DFT-PBE predicts that the (1 1 0) face of zincblende TiC (F-43m) (14.9 Å thick film) (remark: doubtful: it includes the strain energy of another functional's geometry) has an E_surf of 1.88 J m-2. When TiC (Fm-3m) is measured, the mean surface energy is 1.19 J/m² (face). WC predicts that Cd3Hg2Te5 (R3m) (remark: doubtful: it includes the strain energy of another functional's geometry) has a formation enthalpy of -0.25 eV per atom. PET-MAD-S 1.6 (machine-learned potential) gives the (0001) surface of Ti (P6/mmm) (9.3 Å film) an E_surf of 2.21 J m-2. When Ti (P63/mmc) is measured, the mean surface energy is 1.7 J/m². HSE06@PBE gives the (0 0 1) face of zincospiroffite (Zn2Te3O8) (5.8 Å thick film) a calculated energy gap of 4.88 eV. As measured, bulk Zn2Te3O8 (C2/c) has a band gap of 3.75 eV (single crystal, optical absorption). LDA (VWN) predicts that a two-dimensional (2D) nanosheet of ScSbSeTe2 (R3m) (1 layer thick) has a calculated smallest valence-to-conduction band gap at the same k-point of 0.846 eV. DFT-r2SCAN predicts that the (0 1 0) face of TaNbAl6 (C2/m) (5.7 Å thick film) has a vacuum work function of 4.43 eV. revTPSS gives GeSiCSn (Pm) a density of states within about 0.4 eV of the Fermi energy of 0.099 states/eV per atom. PET-MAD-S 1.6 (machine-learned potential) predicts that Ta3W3C5 (Cm) has an atomic volume of 11.3 A^3/atom. PBE0@PBE predicts that the (11-20) surface of ZnSiN2 (P3m1) (6.1 Å film) has an ionization potential (IP) of 6.78 eV. DFT-PBEsol gives the (0001) face of trigonal Te (P3_121) (18.0 Å thick film) (remark: doubtful) an average nearest-neighbor distance ⟨dNN⟩ of 3.058 angstrom and a closest atom–atom distance of 3.045 angstrom. DFT-PBEsol gives a germanium substitutional on antimony (Ge_{Sb}) in Al3As2Sb (I-4m2) (1 in every 5 substituted) (remark: doubtful: it includes the strain energy of another functional's geometry) a substitution energy of 0.82 eV. PBEsol+D3 gives the (010) surface of Ga5P2As3 (Cm) (3.9 Å film) (remark: doubtful: it includes the strain energy of another functional's geometry) an E_surf of 0.77 J m-2. r2SCAN+D3(BJ) predicts that an iodine substitutional on sulfur (I_{S}) (site 4 of 5) in TaSn2S5Se (P3m1) (1 in every 20 substituted) has a density of states within about 0.4 eV of the Fermi energy of 0.189 states/eV per atom. DFT-PBEsol predicts that Sb substituting for Hf (site 1 of 2) in Hf2MoSiC4 (P3m1) (1 in 8) has a substitution energy of 3.66 eV. DFT-r2SCAN gives a neutral Ta vacancy (site 1 of 2) in ZrTa4C5 (C2/m) (30-atom cell, from the pure elements) a ΔEf of 4.53 eV. WC predicts that the (1 1 1) face of Cu3Au-type TaIr3 (9.1 Å thick film) (remark: doubtful: it includes the strain energy of another functional's geometry) has an E_surf of 2.96 J m-2. DFT-PBEsol gives the neutral lithium vacancy (V_{Li}) (6-fold site) in NaLi3H8N4 (I-4) (32-atom supercell) an average outward displacement of the defect's nearest neighbors of 0.026 angstrom and a maximum host-atom displacement Δr_max of 0.538 angstrom. DFT (LDA) gives the (11-20) surface of BaSi2 (P6/mmm) (4.1 Å film) (remark: doubtful: it includes the strain energy of another functional's geometry) an E_surf of 0.74 J m-2. DFT-PBEsol gives CeMn2Ge2 (I4/mmm) (remark: doubtful) a density of states within about 0.2 eV of the Fermi energy of 0.977 states/eV per atom and a spin polarisation in the vicinity of the Fermi level of 3.78 %. DFT-PBE gives a neutral native zinc interstitial (Zn_{i}) in CdZnO2 (Cm) (biaxially strained by +3% in the (10-10) plane (ordered-cell indices), supercell of 36 atoms, chemical potentials of the pure elements) a ΔEf of 0.51 eV. PET-MAD-S 1.6 (machine-learned potential) gives a gallium substitutional on zinc (Ga_{Zn}) in PdZnAl4 (I422) (1 in every 4 substituted) a substitution energy of 0.13 eV. DFT-PBE predicts that the (110) surface of NbMnN (I41md) (4.5 Å film) (remark: doubtful) has a maximum spin magnetic moment on a single atom of 1.947 Bohr magnetons. AM05 predicts that the (0 0 1) face of rocksalt NaBr (Fm-3m) (11.9 Å thick film) has an E_surf of 0.12 J m-2. When it is measured, the surface energy is 0.178 J/m² ((001) face, extrapolated to 0 K, cleavage or contact angle). DFT-HSE06 gives the (1 1 0) face of rocksalt PbS (4.2 Å thick film) a calculated energy gap of 2.46 eV. In experiments on bulk PbS (cubic, Fm-3m), the band gap is 0.41 eV (298 K). PET-OMAD-S (machine-learned potential) predicts that ZrWN2 (P-6m2) has an atomic volume of 12.5 A^3/atom. DFT-PBE gives the (100) surface of CoGa3 (P42/mnm) (12.5 Å film) an E_surf of 1.46 J m-2. DFT-r2SCAN gives the (1 1 0) face of TlPbI3 (Cmcm) (4.4 Å thick film) an E_surf of 0.24 J m-2. DFT (LDA) gives the (1 0 0) face of AgInCuSn (Pmn2_1) (6.2 Å thick film) (remark: doubtful: it includes the strain energy of another functional's geometry) an E_surf of 0.87 J m-2. RPBE gives a neutral native oxygen interstitial (O_{i}) in ilmenite-type NaNbO3 (40-atom supercell, referenced to the pure elements) (remark: doubtful: it includes the strain energy of another functional's geometry) a ΔEf of 1.53 eV. PET-MAD-S 1.6 (machine-learned potential) gives a neutral Cd-on-Os antisite (next to 5 Cd, 4 Os and 4 Si) in Os4Cd3Si3 (C2/m) (30-atom cell, from the pure elements) a ΔEf of 0.12 eV. DFT-PBEsol predicts that ThCo2Si2 (I4/mmm) (remark: doubtful: the average over energy may be far from the value at the Fermi level itself, and can even change the other way) has a spin polarisation in the vicinity of the Fermi level of 17.19 %. DFT-PBEsol predicts that D03 Fe3Ga has a lattice parameter a of 5.697 angstrom, a theoretical density of 8.522 g/cm^3, an average nearest-neighbor distance ⟨dNN⟩ of 2.467 angstrom and a closest atom–atom distance of 2.467 angstrom. In the lab, it shows a = 5.812 Å.